Calculated properties

[r2SCAN] Cu4MoO5 (space group Cm), NM calculation: energy of formation = -1.11 eV/atom
[r²SCAN+rVV10] SiTe3 (space group Pna21): energy of formation = -0.05 eV/atom
[r²SCAN+rVV10] Fe2ScSbS5 (space group P21/m): energy of formation = -0.88 eV/atom
[r2SCAN] BaZnO (space group P4/nmm): energy of formation = -1.69 eV/atom
[r²SCAN+U] Y3NiO6 (space group P-1): energy of formation = -3.16 eV/atom
[r²SCAN+rVV10] Ti2RuO7 (space group P21/c): energy of formation = -2.37 eV/atom
[r2SCAN] MnTcO3 (space group R3c): energy of formation = -1.77 eV/atom
[r2SCAN] GeS2 (space group I-42d): energy of formation = -0.40 eV/atom; vs measured: GeS2 (P21/c): formation enthalpy -125 kJ/mol (at 298 K, by fluorine bomb calorimetry)
[r2SCAN] KAl2SbO6 (space group C2/m): energy of formation = -2.49 eV/atom
[r²SCAN+rVV10] CrRuO5 (space group P-1): energy of formation = -1.45 eV/atom
[r²SCAN+rVV10] Au4MoTe4 (space group P21): energy of formation = -0.06 eV/atom
[r2SCAN] Cu2ZnGe2 (space group P-3m1): energy of formation = -0.02 eV/atom
[r²SCAN+U+rVV10] HoCoFeCl7 (space group C2): energy of formation = -1.72 eV/atom
[r2SCAN] Mo3TcN4 (space group P63mc): energy of formation = -0.41 eV/atom
[r²SCAN+rVV10] BiIn3Te6 (space group P-31c): energy of formation = -0.33 eV/atom
[r2SCAN] MnRhZnAl2 (space group I4mm): energy of formation = -0.54 eV/atom